{"compound": "Au2InPb2Bi", "space_group": "P-4m2", "method": "r2SCAN", "volume [Å³/atom]": 27.5}
{"compound": "WTeO5", "space_group": "P21", "method": "HSE06", "theoretical minimum direct energy gap [eV]": 3.60}
{"compound": "Tl3(HPO3)(OH)", "space_group": "R3", "method": "HSE06", "theoretical energy band gap [eV]": 3.24}
{"compound": "Cs2TeBr6", "space_group": "P-3m1", "measured": "Cs2TeBr6 (Fm-3m): optical gap = 2.2 eV (optical)", "method": "DD-r2SCANH with spin-orbit coupling", "theoretical energy band gap [eV]": 3.22}
{"compound": "PdSe2", "space_group": "Pnnm", "measured": "PdSe2 (Pbca): volume = 21.20 Å³/atom (diffraction)", "method": "r2SCAN", "volume [Å³/atom]": 20.8}
{"compound": "LiCaVO4", "space_group": "Cmcm", "method": "r2SCAN", "volume [Å³/atom]": 12.6}
{"compound": "PbIn2Te4", "space_group": "I-4", "method": "r2SCAN", "formation energy from the elements [eV/atom]": -0.41}
{"compound": "KTeO2F", "space_group": "P21/m", "method": "r2SCAN", "formation energy from the elements [eV/atom]": -1.72}
{"compound": "YSi2B2", "space_group": "I4/mmm", "method": "r2SCAN", "theoretical energy band gap [eV]": 0.00}
{"compound": "Lu3TlN", "space_group": "Pm-3m", "method": "r2SCAN", "volume [Å³/atom]": 20.2}
{"compound": "Mg2P2Se6", "space_group": "R-3", "method": "r2SCAN with independent particles and HSE06's gap, where absorption reaches 1 per μm", "remark": "0.48 eV above the gap", "photon energy at which the absorption coefficient reaches 1 μm⁻¹ [eV]": 3.51}
{"compound": "Li2LaIn", "space_group": "Fm-3m", "method": "PBEsol", "direction-averaged CLTE (PBEsol, full QHA, T = 300 K) [ppm/K]": 22.4, "proportion of the expansion from γ > 0 modes offset by γ < 0 modes at 300 K in PBEsol [%]": 0.0}